Calculated properties

Q: What does r2SCAN give for Zr32O9N27 (space group P31m)?
A: The bulk modulus is 217 GPa.

Q: What does r2SCANh give for Li3Pr4ScMo8O32 (space group C2) (remark: 4f levels left out)?
A: The computed band gap is 1.49 eV.

Task: estimate the r2SCAN result for GdCu3Mn4O12 (space group Im-3) (remark: the magnetic order is undecided).
Answer: largest atomic moment 6.91 μB, magnetisation 0.18 T, size of the spin polarisation at Fermi level 100 % and lead of parallel spins over the best other order -76 meV per magnetic atom

Q: What does r2SCAN give for Y4SbTe4 (space group I4/m)?
A: The magnetic moment is 0.00 μB/atom.

Task: estimate the GW (G0W0@r2SCAN) result for scheelite-type ScVO4 (space group I41/a).
Answer: computed band gap 4.11 eV
Experiment gives ScVO4 (I41/amd) an optical gap of 3.49 eV (77 K, lowest band of the luminescence excitation spectrum).

Task: estimate the r2SCAN result for pyrochlore Lu2Pt2O7.
Answer: formation energy -2.23 eV/atom

Q: What does HSE06 give for rutile tin(IV) oxide?
A: The computed band gap is 2.93 eV.
Measurements on it find a band gap of 3.3 eV (powder, diffuse-reflectance absorption edge).

Q: What does r2SCAN+rVV10 give for Li3YSb2 (space group P-3m1)?
A: The magnetic moment is 0.00 μB/atom.

Q: What does r2SCAN+rVV10 give for K2Sn2O3 (space group C2/m)?
A: The volume is 20.4 Å³/atom.
As measured, K2Sn2O3 (R-3m) has a volume of 21.28 Å³/atom (diffraction).

Task: estimate the r2SCAN result for FeNb2O6 (space group Pbcn) (remark: the magnetic order is undecided).
Answer: magnetic moment 0.44 μB/atom

Task: estimate the r2SCAN result for Zn2AuO3 (space group P2/m).
Answer: volume 12.6 Å³/atom

Q: What does HSE06 give for Rb11Na6MoBi5Cl (space group P31m)?
A: The computed band gap is 0.68 eV.

Q: What does r2SCAN give for SiO2 (silicon(IV) oxide) (space group R-3c)?
A: The magnetic moment is 0.00 μB/atom.

Task: estimate the r2SCAN result for Li3Ag2AuGa4Al2O12 (space group Cmcm).
Answer: bulk modulus 154 GPa

Task: estimate the r2SCAN result for Ba3TiO4(O2) (space group I4/mcm).
Answer: formation energy -2.87 eV/atom

Task: estimate the the study of a defect in DD-RSH-CAM (in r2SCAN+rVV10's lattice) result for interstitial H in N2S4O2 (space group P-1).
Answer: defect's acceptor level by DD-RSH-CAM, above the valence-band top 3.60 eV, defect's deepest level by DD-RSH-CAM, from the nearer band edge 2.14 eV, interstitial hydrogen's donor level below the conduction-band bottom, by DD-RSH-CAM 2.18 eV and formation energy of interstitial H⁺ at the valence-band top, from H2 gas, by DD-RSH-CAM -1.16 eV